First-principles data

crystal, symmetry, case, functional, remark, calculated smallest direct gap [eV], lab value
Sn3SiO8, C2/m, -, hybrid DFT (HSE06), -, 2.703, -
MoSeTe, R3m, applied [1-100]–[0001] shear of +3%, PBE+D3(BJ), -, 1.365, -
NbGaC2, P6_3mc, +1.5% equibiaxial strain in (11-20), HSE06@PBE, -, 1.454, -
AlInN2, R-3m, "+2.25% uniaxial strain along [0001], other dimensions held", DFT (PBEsol), -, 2.198, "Al0.5In0.5N (alloy, wurtzite, P63mc): optical gap 2.56 eV (film, sputtered on sapphire, degenerate n-type 10^20-10^21 cm-3, Burstein-Moss shifted)"
ZrCo2CaO6, R32, external pressure of 4.5 GPa, DFT (PBE), -, 0.427, -
InAlO3, R3c, -, DFT (LDA), -, 2.437, -
Ga2AlAs3, P63mc, -, PBE+D3(BJ), -, 0.661, -
h-barium metatitanate, -, -3% equibiaxial strain in (0001), DFT (PBE), -, 1.949, "unstrained BaTiO3 (tetragonal, P4mm): smallest direct gap 3.05 eV (single crystal, 298 K, from k^2 extrapolation, optical absorption edge)"
Ga2SeS, -, "nanosheet, +2% equibiaxial in-plane strain", HSE03, -, 2.726, -
ZrHf2SSe5, P3m1, -0.8% equibiaxial strain in (0001), hybrid DFT (HSE06), -, 1.625, -
AlInSb2, P3m1, uniaxial strain ∥ [11-20]: +1%, DFT (LDA), -, 0.463, -
GeSi3, Pm, -1.5% equibiaxial strain in (001), DFT (PBEsol), -, 0.381, -
SnGe2O6, C2, -, DFT (PBE), -, 2.607, -
BaSr2Zr3O9, P-3m1, on the lattice of BaSr2Ti3O9, LDA+U, -, 3.346, -
germanium(IV) oxide, P6_3/mmc, -, DFT (PBEsol), -, 2.411, "GeO2 (rutile, P42/mnm): band gap 4.68 eV (10 K, optical absorption)"
Ba2Sb2O5, P21/c, -, HSE06@PBE, -, 2.650, -
GaYN2, R-3m, -, HSE06@PBE, -, 3.069, -
BAl2N3, P3m1, -, DFT (LDA), -, 4.001, -
Bi2Se3, -, sheet, HSE06@PBE, -, 1.790, -
SnZr2HfO8, I-4, -, HSE06@PBE, -, 5.646, -
ZnSiN2, R3m, +1.6% biaxial strain in the (0001) plane, DFT (PBE), -, 0.442, -
Al3SbAs2, P3m1, -, r2SCAN+D3(BJ), -, 0.986, -
ZnMgO2, P3m1, -, DFT (PBE), -, 1.810, "ZnMgO2 (alloy, P63mc): band gap 4.5 eV (film)"
Ga2SrAs2, P2_1/c, -3% equibiaxial strain in (001), PBEsol+D3(BJ), "doubtful: the k-points may have missed a band edge, or a crossing of bands", 1.252, -
In2S3, R-3c, -, PBE0@PBE, -, 2.303, "In2S3 (β, tetragonal, spinel type, I41/amd): smallest direct gap 2.03 eV"
Mo4S5Se3, Pm, -, DFT (LDA), -, 1.243, -
magnesium monoxide, Fm-3m, -, DFT (r2SCAN), -, 5.745, band gap 7.77 eV (reflectance)
niobium(V) bromide, I4/m, -, PBE+rVV10L, -, 1.131, -
zinc-blende ZnS, -, +1% equibiaxial strain in (111), DFT (LDA), -, 1.936, "unstrained ZnS (sphalerite, F-43m): band gap 3.6 eV (at Γ)"
MoW3O12, P4/mmm, -1% equibiaxial strain in (110), DFT (LDA), -, 0.199, -
AlGaN2, P3m1, -, HSE03, -, 4.000, -
ZnCd2S3, I-4m2, -, HSE06@PBE, -, 2.256, -